Ge3C2 [Imm2], (110) surface, 8.1 Å film by r2SCAN+SOC -> electron affinity 4.60 eV
Ga4N2PAs [Pm, No. 6], magnesium at the gallium position (Mg_Ga) (site 1 of 4), on 1 of 16 sublattice sites by HSE06 -> density of states within about 0.4 eV of the Fermi level 0.108 states/eV per atom
CdZn3Se4 [P-4m2], Sb substituting for Zn (site 1 of 2), 4.17% Sb by PBEsol (remark: doubtful) -> net spin moment of the cell 0.250 μB, largest spin moment on one atom 0.074 μB
Ti4CoPd [P4/mmm], (101) surface, 11.4 Å film by r2SCAN+rVV10 -> work function 3.40 eV
MnRhTe(110) slab [F-43m, No. 216], 6.4 Å thin film by WC -> density of states within about 0.2 eV of the Fermi level 0.449 states/eV per atom, spin polarisation near the Fermi level 88.93 %, largest spin moment on one atom 4.004 μB
Pb3Sn2S3Se2 [Cm, No. 8], neutral selenium vacancy (V_Se) (next to 6 Pb), 30-atom supercell, referenced to the pure elements by PET-MAD-S 1.6 (machine-learned potential) -> formation energy 2.40 eV
YbPb [P4/mmm, No. 123] by r2SCAN+SOC (remark: doubtful: it includes the strain energy of another functional's geometry) -> formation energy -0.66 eV/atom; vs observed: formation enthalpy -116.9 kJ/mol (298 K, Knudsen effusion mass spectrometry)
RbMg4Bi3 [P4/mmm, No. 123] by optB86b-vdW -> theoretical widest gap near the Fermi level 0.530 eV, theoretical gap between filled and empty levels 0.530 eV
TaV2Ir3Rh3Co3 [P-1, No. 2] by SevenNet-l3i5 (machine-learned potential) -> transverse speed of sound in a polycrystal 2.705 km/s, elastic Debye temperature 378.5 K
ZnVO3 [Cmcm], (010) surface, 15.2 Å film by HSEsol -> largest spin moment on one atom 0.787 μB
Mg2Ir5CuB2 [P4/mbm, No. 127] by PBEsol (remark: doubtful) -> density of states within about 0.4 eV of the Fermi level 0.517 states/eV per atom
Ti2CSb [R-3m], B substituting for C, 1 in 7 by HSE06 -> density of states within about 0.4 eV of the Fermi level 0.616 states/eV per atom